Simulation summary

tetragonal MnH₂ (manganese dihydride) (I4/mmm) by PBEsol (remark: not the ground state) => lattice constant a 2.901 Å, lattice constant c 4.042 Å, density 5.560 g/cm³, mean distance to the nearest neighbour 1.768 Å, shortest distance from H to its first shell of neighbours 1.768 Å, longest distance from H to its first shell of neighbours 1.768 Å
Mn6O (P-31m), -2.25% uniaxial strain along [11-20] by r2SCAN => lattice constant a 4.533 Å, lattice constant c 3.942 Å, density 8.309 g/cm³, mean distance to the nearest neighbour 1.935 Å, shortest distance from O to its first shell of neighbours 1.923 Å, longest distance from O to its first shell of neighbours 1.945 Å
GaAl$_{6}$Sb$_{4}$As$_{3}$ (No. 160) by HSE06 => lattice constant a 4.212 Å, lattice constant c 72.27 Å, density 4.232 g/cm³, mean distance to the nearest neighbour 2.540 Å, shortest distance from As to its first shell of neighbours 2.465 Å, longest distance from As to its first shell of neighbours 2.541 Å
Ti2Se3Te (P-6m2), +1.2% uniaxial strain along [0001] by r²SCAN+D3(BJ) => lattice constant a 3.537 Å, lattice constant c 26.08 Å, density 5.411 g/cm³, mean distance to the nearest neighbour 2.624 Å, shortest distance from Te to its first shell of neighbours 2.744 Å, longest distance from Te to its first shell of neighbours 2.744 Å
Cd$_{2}$Zn$_{2}$SeTe$_{3}$ (No. 42), ordered Fmm2 structure by HSE06 => lattice constant a 8.780 Å, lattice constant b 8.822 Å, lattice constant c 12.57 Å, density 5.577 g/cm³, mean distance to the nearest neighbour 2.613 Å
Ru$_{2}$Co$_{3}$Si$_{10}$ (No. 166), pressurized to 10 GPa by r2SCAN => lattice constant a 3.691 Å, lattice constant c 48.84 Å, density 5.704 g/cm³, mean distance to the nearest neighbour 2.257 Å, shortest distance from Co to its first shell of neighbours 2.205 Å, longest distance from Co to its first shell of neighbours 2.287 Å
La4PdO7 (C2/m), -0.5% uniaxial strain along [001] by HSE06 => lattice constant a 13.35 Å, lattice constant b 4.051 Å, lattice constant c 9.304 Å, density 6.986 g/cm³, mean distance to the nearest neighbour 2.226 Å, shortest distance from Pd to its first shell of neighbours 2.018 Å [expt.: La4PdO7 (C2/m): a = 13.469, b = 4.026, c = 9.448 Å (diffraction, on the paper's own axes)]
PdPt4 (C2/m), at 8 GPa by r2SCAN => lattice constant a 9.152 Å, lattice constant b 2.755 Å, lattice constant c 6.750 Å, density 19.89 g/cm³, mean distance to the nearest neighbour 2.738 Å, shortest distance from Pd to its first shell of neighbours 2.747 Å